Simulation summary

| Crystal | Space group | System | Theory | Remark | Volume [Å³/atom] | measured |
|---|---|---|---|---|---|---|
| CoGaMnTi | F-43m, cubic | under biaxial strain of -1.6% in the (001) plane | GGA-PBEsol | - | 11.9 | - |
| AgBaZn2 | R-3m, rhombohedral | - | HSE | - | 26.6 | - |
| Ir2P2Sr | I4/mmm, tetragonal | uniaxial [110] strain of +3% | SG4 | - | 18.3 | - |
| As2Sc3Se | P-3m1, trigonal | - | GGA-PBEsol | - | 19.9 | - |
| AgSbSn2 | R-3m, rhombohedral | under biaxial strain of -1% in the (0001) plane | MACE-MPA-0 (machine-learned potential) | - | 26.8 | - |
| Mg6MnAs2 | P-62m | +1.5% uniaxial strain along [0001] | GGA-PBEsol | - | 19.8 | - |
| BaP2Ti | P4/nmm, tetragonal | - | PET-OMat-S (machine-learned potential) | - | 25.8 | - |
| ordered Sr0.25Ca0.75S | Cmmm, orthorhombic | - | BEEF-vdW | - | 24.9 | - |
| Hf2O8TiZr | C2/m, monoclinic | under biaxial strain of +1.5% in the (001) plane | r²SCAN | - | 12.1 | - |
| BeO | P42/mnm, tetragonal | under biaxial strain of +1% in the (100) plane | Tersoff (force field) | doubtful: the cell isn't fully relaxed | 8.0 | unstrained BeO (P42/mnm): volume 6.97 Å³/atom (diffraction) |
| PuZn2 | Fd-3m, cubic | - | GGA-PBEsol | - | 17.8 | volume 19.47 Å³/atom (diffraction) |
| Be2Mg3Se2Te3 | R3m, rhombohedral | under biaxial strain of +1% in the (0001) plane | HSE | - | 26.6 | - |
| HfIr7 | Fm-3m | - | LDA | - | 14.2 | - |
| GaInN4Y2 | Cmmm, orthorhombic | - | HSE | - | 13.3 | - |
| CS2 | P42/mnm, tetragonal | at a pressure of 4 GPa | r2SCAN+D3(BJ) | - | 20.3 | - |
| PbPt8 | I4/mmm, tetragonal | - | SevenNet-l3i5 (machine-learned potential) | - | 16.6 | - |
| LaLuO3 | P3m1, trigonal | uniaxial [11-20] strain of +0.75% | PET-OMAD-S (machine-learned potential) | doubtful: it relaxed to a cell whose proportions differ from the given one's by over 8% | 14.4 | - |
| 1T-HfS2 | P-3m1, trigonal | - | r2SCAN+D3(BJ) | - | 22.2 | - |
| PbSi2C2 | R3m | - | rev-vdW-DF2 | - | 15.3 | - |
| beta-MgMoO4 | C2/m | -2.25% biaxial strain in the (001) plane | HSE | - | 13.0 | unstrained MgMoO4 (C2/m): volume 13.23 Å³/atom (293 K, diffraction) |
| ordered CdSe0.5Te0.5 | P-4m2, tetragonal | - | bond-order (force field) | - | 30.6 | - |
| GePdS | Pca21, orthorhombic | - | GGA-PBEsol | - | 16.8 | - |
| CuHfPd | I4mm, tetragonal | under biaxial strain of -1.5% in the (110) plane | GGA-PBEsol | - | 15.3 | - |
| BiF3 | P63/mmc | at 2.5 GPa | GGA-PBEsol | - | 12.6 | BiF3 (Fm-3m) at ambient pressure: volume 12.10 Å³/atom (295 K, diffraction) |